DFT results

We ran r²SCAN+rVV10 on the europium hafnium fluoride EuHfF7 [P2_1/m, monoclinic] and found that its formation energy per atom is -4.0 eV/atom.
When the titanium tin oxide TiSn2O4 [Pbam, orthorhombic] (spin polarisation off) is calculated with r²SCAN+rVV10, the formation energy per atom is -2.3 eV/atom.
We ran r²SCAN+U on V4Mo2O13 [C2/m] and found that its formation energy per atom is -2.2 eV/atom.
We ran DFT-r2SCAN on the yttrium manganese iron oxide Y2MnFeO6 [P2_1/c, monoclinic] and found that its formation energy per atom is -2.9 eV/atom.
When CS2O3F2 [P3_121, trigonal] is calculated with r²SCAN+D4, the formation energy per atom is -0.9 eV/atom.
When MgZr4Co2In4 intermetallic [P2/m, monoclinic] is calculated with DFT-r2SCAN, the formation energy per atom is -0.3 eV/atom.
We ran r²SCAN+rVV10 on Li4CaSb2 [R-3m] and found that its formation energy per atom is -0.9 eV/atom.
We ran DFT-r2SCAN on the strontium copper zinc germanide SrCuZn2Ge [I4mm, tetragonal] and found that its formation energy per atom is -0.3 eV/atom.
We ran DFT-r2SCAN on Rb2Te [P63/mmc] and found that its formation energy per atom is -1.2 eV/atom.
We ran DFT-r2SCAN on WNi2 intermetallic [Immm, orthorhombic] and found that its formation energy per atom is 0.0 eV/atom.
When the dysprosium cobalt nickel carbide DyCo3NiC [P6/mmm, hexagonal] is calculated with DFT-r2SCAN, the formation energy per atom is -0.1 eV/atom.
When the thorium aluminum silicide Th2AlSi2 [P4/mbm, tetragonal] is calculated with DFT-r2SCAN, the formation energy per atom is -0.6 eV/atom.
We ran r²SCAN+rVV10 on MgCd2O3 [Imm2] and found that its formation energy per atom is -1.7 eV/atom.
When Ni3Sn-type Ni3In is calculated with DFT-r2SCAN, the formation energy per atom is -0.1 eV/atom. Measurements on it find a formation enthalpy of -46.93 kJ/mol (298.15 K, experimental value quoted from Schmid).
We ran DFT-r2SCAN on the zinc manganese sulfide ZnMn2S4 [Fd-3m, cubic] and found that its formation energy per atom is -0.9 eV/atom.
When Ti6ON5 [C2/m, monoclinic] is calculated with DFT-r2SCAN, the formation energy per atom is -2.1 eV/atom.
When KBPO4F [Cc] is calculated with DFT-r2SCAN, the formation energy per atom is -2.7 eV/atom.
When PrPt3In2 intermetallic [Pnma, orthorhombic] is calculated with DFT-r2SCAN, the formation energy per atom is -0.9 eV/atom.
When Lu2Mo4O15 [P21/c] is calculated with DFT-r2SCAN, the formation energy per atom is -2.6 eV/atom.
When the cobalt tin fluoride CoSnF6 [R-3, rhombohedral] is calculated with r²SCAN+U, the formation energy per atom is -2.6 eV/atom.
When In3AlAs4 [P-43m] is calculated with r²SCAN+rVV10, the formation energy per atom is -0.2 eV/atom.
When ABW-type LiZnPO4·H2O is calculated with r²SCAN+rVV10, the formation energy per atom is -2.0 eV/atom.
When fluorite-type NbH2 is calculated with DFT-r2SCAN, the formation energy per atom is -0.3 eV/atom.
We ran DFT-r2SCAN on Ni2Rh7 intermetallic [P-31m, trigonal] and found that its formation energy per atom is 0.0 eV/atom.
When InAsTe [Pnma] is calculated with r²SCAN+rVV10, the formation energy per atom is -0.2 eV/atom.
We ran DFT-r2SCAN on Ti2Ag intermetallic [I4/mmm, tetragonal] and found that its formation energy per atom is 0.0 eV/atom. In the lab, it shows a formation enthalpy of -6.901 kJ/mol, or -0.02384 eV/atom (powder, direct synthesis calorimetry).
When Co [Fm-3m, cubic] is calculated with DFT-r2SCAN, the formation energy per atom is 0.0 eV/atom. In the lab, Co (Fm-3m) shows a formation enthalpy of 0.11 kcal/mol (face-centered cubic, 298 K, relative to hexagonal Co).
When the lead zirconium titanium oxide Pb4Zr3TiO12 [I4mm, tetragonal] is calculated with r²SCANh, the formation energy per atom is -2.7 eV/atom.
When Y12Cu5Bi intermetallic [Immm, orthorhombic] is calculated with DFT-r2SCAN, the formation energy per atom is -0.2 eV/atom.
We ran DFT-r2SCAN on TiNiPt6 intermetallic [P4/mmm, tetragonal] and found that its formation energy per atom is -0.5 eV/atom.
When the lithium indium sulfide LiInS2 [Pna2_1, orthorhombic] is calculated with DFT-r2SCAN, the formation energy per atom is -1.1 eV/atom.
When CaAl9ZrO15(BO3) [P63/m] is calculated with DFT-r2SCAN, the formation energy per atom is -3.3 eV/atom.